DFT results

Calculations on hexagonal Ni2Y (space group P6/mmm, no. 191) with r2SCAN with spin–orbit coupling yield a m_L(Ni) with spins along the c direction of 0.035 Bohr magnetons and an orbital moment per Ni atom (M ∥ a) of 0.017 Bohr magnetons.
With r2SCAN+U, we obtain for orthorhombic Ca8Mn6O23Ti2 (space group Pmm2, no. 25) a DOS(E_F) of 0.035 per eV per atom.
With r²SCAN, we obtain for TaPd6Te (space group P4/mmm) a B_0 of 157 GPa.
Calculations on monoclinic Ag2Ga8Pd (space group C2/m, no. 12) with r²SCAN yield a Bader partial charge averaged over Pd sites of -0.87 e, a Bader partial charge averaged over Ag sites of -0.25 e and a Bader partial charge averaged over Ga sites of 0.17 e.
Calculations on Co2Zn (space group I4/mmm) with r²SCAN yield a L* of 85, a CIELAB a* of -2, a b* value of 10 and a chroma in the CIE L*a*b* colour space of 10.
With r²SCAN, we obtain for monoclinic C3Sc4Si3W2 (space group C2/c, no. 15) a minimum tungsten–carbon bond distance d_min of 2.07 Å, a minimum scandium–carbon bond distance d_min of 2.28 Å and a closest Si–Si contact distance of 2.49 Å.
With r²SCAN, we obtain for orthorhombic GeLa3Pd3 (space group Imm2, no. 44) a resistivity × MFP, worst axis of 39.7 ×10⁻¹⁶ Ω m².
Calculations on KNa5H6 (space group C2/m) with r²SCAN yield an EFG tensor eigenvalue V_zz for K of 0.35 ×10²¹ V/m², an EFG asymmetry parameter η at the K site of 0.97, a magnitude of the K quadrupole coupling constant of 0.509 MHz and a highest-frequency K NQR line of 0.292 MHz.
With r2SCAN+U, we obtain for MnB2O4 (space group C2/c) a CBM effective mass of 11.00 m_e.
With r²SCAN, we obtain for orthorhombic Ir5RhTa6 (space group Immm, no. 71) an ω_p of 6.55 eV, an RMS Fermi velocity of 6.19 ×10⁵ m/s, a ρλ of 7.64 ×10⁻¹⁶ Ω m², a minimum unscreened plasma frequency of 5.78 eV, a maximum plasma energy ħω_p of 7.04 eV and a ρλ product along the best axis of 6.62 ×10⁻¹⁶ Ω m².
Calculations on tetragonal GaPd2Pt (space group P4/mmm, no. 123) with r²SCAN yield a N(E_F) with SOC of 0.80 per eV per atom.
With r²SCAN, we obtain for tetragonal B8Ru7Sr2 (space group P4_2/m, no. 84) an atomic volume of 12.4 Å^3/atom. Experiment gives B8Ru7Sr2 (P42/m) a volume of 12.40 Å³/atom (diffraction).
With r2SCAN+U, we obtain for orthorhombic Ac2KO6U (space group Pnnm, no. 58) an EFG tensor eigenvalue V_zz for K of -6.61 ×10²¹ V/m², an EFG asymmetry parameter η at the K site of 0.25, a magnitude of the K quadrupole coupling constant of 9.64 MHz, a highest-frequency K NQR line of 4.87 MHz, an EFG tensor eigenvalue V_zz for Ac of 27.6 ×10²¹ V/m² and an EFG asymmetry parameter η at the Ac site of 0.88.
Calculations on tetragonal Pd4Si2Sr (space group P4_2/mnm, no. 136) with r²SCAN yield a Re ε_r at 633 nm wavelength of -10 and an imaginary relative permittivity (2nk) at 633 nm of 16.
With r²SCAN, we obtain for hexagonal In2MgNi3 (space group P6/mmm, no. 191) a spectral position of the reflectivity minimum of 390 nm and a reflectivity at the bottom of the spectral dip of 40 %.
With r²SCAN, we obtain for HfTi4In5 (space group P4/mmm) a DOS(E_F) of 0.50 per eV per atom.
Calculations on orthorhombic CeGaPt (space group Pnma, no. 62) with r²SCAN yield a N(E_F) with SOC of 1.11 per eV per atom.
Calculations on tetragonal InPTe4 (space group P-42c, no. 112) with r2SCAN+rVV10 yield a B/G ratio of 2.61, a longitudinal sound velocity of 2.19 km s⁻¹, a speed of sound (transverse waves) of 1.10 km s⁻¹, a Debye-averaged speed of sound of 1.24 km s⁻¹, a Debye temperature (Θ_D) of 111 K and an amorphous limit of the lattice thermal conductivity of 0.22 W m-1 K-1.
Calculations on C16H16N2O3 (space group P-1) with r2SCAN+rVV10 yield a m_e* (DOS) of 6.8 m_e, a N_c at room temperature of 4.5e+20 cm^-3, a splitting between the lowest and second-lowest conduction bands of 0.04 eV, a hole effective mass m_p* of 8.1 m_e, a hole DOS effective mass of 6.0 m_e and an effective density of states in the valence band at room temperature of 3.7e+20 cm^-3.
Calculations on triclinic GeSe6SiTl4 (space group P1, no. 1) with r2SCAN with spin–orbit coupling yield an electronic band gap at the r2SCAN+SOC level of 1.37 eV.
With r²SCAN, we obtain for TiNbP2 (space group P-3m1) a bare Drude plasma energy of 2.95 eV, a lowest bare plasma energy over all polarisations of 2.34 eV, an energy of the lowest-lying plasmon of 20.09 eV, a solar absorptance α_s (opaque) of 45 %, a VLT (10 nm film) of 25 % and a spectral width of the hyperbolic regime of 0.00 eV.
Calculations on La2Pt4Ge3Si (space group P-4m2) with r²SCAN yield a Bader partial charge averaged over La sites of 1.65 e, a Bader partial charge averaged over Pt sites of -1.21 e, a Bader partial charge averaged over Ge sites of 0.28 e and a Bader partial charge averaged over Si sites of 0.69 e.
Calculations on MnCoNiIn (space group F-43m) with r²SCAN (remark: metallic, and in good metals electrons carry most of the heat) yield a B/G ratio of 1.93, a longitudinal sound velocity of 5.27 km s⁻¹, a speed of sound (transverse waves) of 2.91 km s⁻¹, a Debye-averaged speed of sound of 3.25 km s⁻¹, a Debye temperature (Θ_D) of 405 K and an amorphous limit of the lattice thermal conductivity of 1.1 W m-1 K-1.
Calculations on CoNi6Rh (space group P4/mmm) with r²SCAN yield a Bader partial charge averaged over Co sites of 0.23 e, a Bader partial charge averaged over Ni sites of 0.02 e and a Bader partial charge averaged over Rh sites of -0.33 e.